Calculated properties

1. h-boron nitride, ε_[11̄00] = +0.75%, uniaxial: GW (G0W0 from r²SCAN) theoretical smallest direct gap 6.540 eV [lab value: BN (hexagonal (h-BN), P63/mmc): smallest direct gap = 6.45 eV (film, doped, 300 K, photocurrent excitation spectroscopy)]
2. MgZn₂SSe₂ in I4̄m2, #119, +2% biaxial strain parallel to (100): HSE06 theoretical smallest direct gap 2.798 eV
3. 1T-tin diselenide, ε_[0001] = -1%, uniaxial: LDA (VWN) theoretical smallest direct gap 0.827 eV [lab value: unstrained SnSe2 (P-3m1): smallest direct gap = 1.62 eV (optical measurement)]
4. CsLiZnO₂ in P3m1, #156: HSE06 theoretical smallest direct gap 3.365 eV
5. CdZn4S3Te2 in R3m: HSE06 theoretical smallest direct gap 1.285 eV
6. cesium hexafluorobromate (CsBrF₆) in R3̄m, #166, +1.5% biaxial strain parallel to (112̄0): HSE06 theoretical smallest direct gap 5.340 eV
7. SnPbSi2O8 in Cmm2: RS-DDH theoretical smallest direct gap 3.137 eV
8. Rb₂MgO₂ in Ibam, #72: AM05 theoretical smallest direct gap 2.886 eV
9. SrMg₂AsSb in P3m1, #156: GW (G0W0 from HSE06) theoretical smallest direct gap 2.067 eV
10. In₅Ga₂P₅As₂ in R3m, #160, +1.5% biaxial strain parallel to (0001): r²SCAN+D3(BJ)-ATM theoretical smallest direct gap 0.515 eV
11. Pb₄SnSe₂Te₃ in R3m, #160: HISS theoretical smallest direct gap 1.013 eV
12. RbB₃S₅ in P1, #1, cell parameters taken from KB₃S₅: HSE06 theoretical smallest direct gap 3.580 eV
13. ordered Sn₀.₇₅Ge₀.₂₅S in Pm, #6: HSE06 theoretical smallest direct gap 1.664 eV [lab value: Sn0.75Ge0.25S (Pnma): smallest direct gap = 1.31 eV (nanostructure, diffuse reflectance)]
14. AlBN₂ in Pm, #6, ε_[100] = -1%, uniaxial: HSE06 theoretical smallest direct gap 4.569 eV
15. calcium pyrophosphate (Ca₂P₂O₇) in C2/m, #12: LDA theoretical smallest direct gap 5.496 eV
16. BeCdGe₂As₄ in I4̄, #82: HISS theoretical smallest direct gap 1.559 eV
17. GaAlSSe₂ in Cc, #9: HSE06 theoretical smallest direct gap 3.234 eV
18. MgCd₄S₂Se₃ in Imm2, #44, (001) plane strained biaxially by +3%, remaining dimensions unchanged: HSE06 theoretical smallest direct gap 1.839 eV
19. MgCu₂SiSe₄ in Pmn2₁, #31, shear strain of +2.25% between the [010] and [100] directions: HSE06 theoretical smallest direct gap 2.108 eV
20. RbSrCO₃F in P6̄m2, #187, cell parameters taken from KSrCO₃F: HSE06@PBE theoretical smallest direct gap 6.113 eV
21. TiSnO₄ in I4̄m2, #119: LDA theoretical smallest direct gap 2.789 eV
22. Cs₂KZrOBr₅ in I4mm, #107: HSE06 theoretical smallest direct gap 4.098 eV
23. strontium hafnate (SrHfO₃) in Cmcm, #63, -1.5% biaxial strain parallel to (001): optB86b-vdW theoretical smallest direct gap 3.305 eV [lab value: SrHfO3 (Pnma): band gap = 6.1 eV (film, spectroscopic ellipsometry)]
24. arsenic triselenide (As₂Se₃) in P3̄m1, #164: HSE12s theoretical smallest direct gap 1.025 eV [lab value: As2Se3 (phase not stated): smallest direct gap = 2.2 eV (single crystal, optical absorption and photoconduction)]
25. Mg4HgS2Se3 in R3m, +1.2% shear strain between [11-20] and [0001]: r²SCAN theoretical smallest direct gap 1.257 eV
26. strontium tungstate (SrWO₄) in P2/c, #13: HSE06 theoretical smallest direct gap 5.009 eV
27. CsCaCuSe₂ in Cmme, #67: DD-RSH-CAM theoretical smallest direct gap 4.341 eV
28. C40 chromium disilicide, at a pressure of 10 GPa: LC-ωPBE theoretical smallest direct gap 6.201 eV [lab value: CrSi2 (P6222) at ambient pressure: smallest direct gap = 0.67 eV (optical absorption)]
29. LiAg₂Al₃O₆ in C2/m, #12: DSH theoretical smallest direct gap 4.398 eV
30. tin disulfide (SnS₂) in R3̄m, #166, ε_[11̄00] = +4.5%, uniaxial: HSE06+D3(BJ) theoretical smallest direct gap 2.431 eV, energy relative to the unstrained structure 16.73 meV atom⁻¹, applied uniaxial stress (σ > 0 for tension) 5.350 GPa [lab value: unstrained SnS2 (CdI2 type (C6), P-3m1): smallest direct gap = 2.88 eV (direct transition, optical absorption)]
31. SrSb2SnO6 in R3, +4.5% uniaxial strain along [0001], other dimensions held: HSE06 theoretical smallest direct gap 4.414 eV
32. BaZnO2 in Cmcm: r²SCANh theoretical smallest direct gap 3.683 eV